Calculated properties

compound	symmetry	method	average Drude plasma frequency [eV]	observed
Cu3Sn intermetallic	Pm-3m, #221	r2SCAN+rVV10, from the Fermi surface	8.42	-
yttrium rhodium silicide YRhSi2	Cmcm, #63	r2SCAN+rVV10, from the Fermi surface	5.16	-
AgAuHg	Ama2	r2SCAN+rVV10, from the Fermi surface	8.09	-
AgAuZn2	I-4m2	r2SCAN, from the Fermi surface	7.63	-
Ag3GaAl4 intermetallic	R-3m, #166	r2SCAN, from the Fermi surface	7.34	-
PdAu3H	P4/nmm	r2SCAN, from the Fermi surface	6.82	-
NiGe	Cmcm	r2SCAN, from the Fermi surface	6.02	-
2H-tantalum ditelluride	P63/mmc, #194	r2SCAN+rVV10, from the Fermi surface	0.32	TaTe2 (C2/m): plasma energy 2.83 eV (in the basal plane, 300 K, ab-plane reflectance)
In4Sn intermetallic	I4/m, #87	r2SCAN+rVV10, from the Fermi surface	9.69	-
Po2Te	C2/m, #12	r2SCAN, from the Fermi surface	0.79	-
DyNiGa4 intermetallic	Cmcm, #63	r2SCAN, from the Fermi surface	4.81	-
Rh2Pt intermetallic	Immm, #71	r2SCAN, from the Fermi surface	8.54	-
HgTe3	Im-3m	r2SCAN+rVV10, from the Fermi surface	7.32	-
SnBi2Sb2	P3m1	r2SCAN+rVV10, from the Fermi surface	3.17	-